Computed values

- Si3Sn (P3m1), uniaxial [11-20] strain of -0.8%: MS2 computed smallest direct gap 0.640 eV
- GaTa2 (P6_3/mmc): DFT-PBE energy of formation -0.10 eV/atom
- Ruddlesden-Popper O4Sr2Ti (I4/mmm), at a pressure of 15 GPa: DFT-PBE lowest optical phonon at the zone centre (negative if imaginary) 138.6 cm⁻¹
- CNa6Se (R-3m): DFT-PBEsol density of states within about 0.2 eV of the Fermi level 0.477 states/eV per atom
- CaO6SrTi2 (P4/mmm): MACE-MPA-0 (machine-learned potential) energy of formation -3.26 eV/atom
- CeRu2Si2 (I4/mmm): SevenNet-0 (machine-learned potential) volume 17.2 Å³/atom; vs experimental value: volume 17.15 Å³/atom (diffraction)
- NbRu3O8 (R-3), -3.6% uniaxial strain along [1-100]: DFT-PBE density of states within about 0.4 eV of the Fermi level 0.662 states/eV per atom, energy relative to the unstrained cell 13.12 meV/atom, uniaxial stress, positive in tension -11.32 GPa
- Fe3O6S (R3), at a pressure of 10 GPa: HSEsol computed band gap 0.00 eV
- CdHgSTe (P4/mmm): DFT-PBEsol bulk modulus 67 GPa
- Hf4S7Se (P3m1): PBE+D3(BJ) hole mass (harmonic mean over directions) 0.306 m_e
- LaSc (P4/mmm), (001)-plane biaxial strain: +2%: DFT-r2SCAN (remark: doubtful: it relaxed to a cell whose proportions differ from the given one's by over 8%; without LO-TO splitting) top optical phonon 164 cm-1
- CoFe6MnNi2 (P4mm): DFT-PBEsol (remark: doubtful) net moment 1.38 μB/atom
- K4O4Sn (P-1), (001)-plane biaxial strain: -1.5%: DFT-PBEsol (remark: doubtful) hole mass (harmonic mean over directions) 4.088 m_e
- CHfNV (R3m), (0001)-plane biaxial strain: -1.5%: DFT-PBEsol computed band gap 0.00 eV
- vacancy-ordered double perovskite Cl6Cs2Sn (Fm-3m): r2SCAN+SOC bulk modulus 12 GPa
- HfO8Ti2W (Pm), (001)-plane biaxial strain: +0.5%: DFT-PBEsol (remark: doubtful) density of states within about 0.4 eV of the Fermi level 0.424 states/eV per atom
- GeO4Si (Cmmm): DFT-PBEsol energy relative to the P-421m order 3.862 meV/atom
- La4Y2O9 (C2/m), -2.25% biaxial strain in the (100) plane, other dimensions held: RPBE hole mass (harmonic mean over directions) 1.624 m_e
- SnSi4C5 (R3m): DFT-PBE hole mass (harmonic mean over directions) 0.608 m_e
- CuNi2Ru2 (C2/m), (100)-plane biaxial strain: -2.4%: DFT-PBEsol longest distance from Ni to its first shell of neighbours 2.620 Å, strain normal to the (100) plane 2.523 %
- Ag3AsSe3 (R3c): PBE0@PBE computed smallest direct gap 2.491 eV
- rock-salt NaCl (Fm-3m): DFT-PBEsol (remark: without LO-TO splitting) top optical phonon 167 cm-1; vs experimental value: NaCl (Fm-3m): highest zone-centre phonon 164 cm⁻¹ (film, far-infrared transmission)
- MgO2Zn (P-1): DFT (LDA) energy relative to the C2/m order 0.724 meV/atom
- Ir5Sn7 (I4mm), uniaxial [001] strain of -1.5%: DFT (LDA) (remark: doubtful) density of states within about 0.4 eV of the Fermi level 0.380 states/eV per atom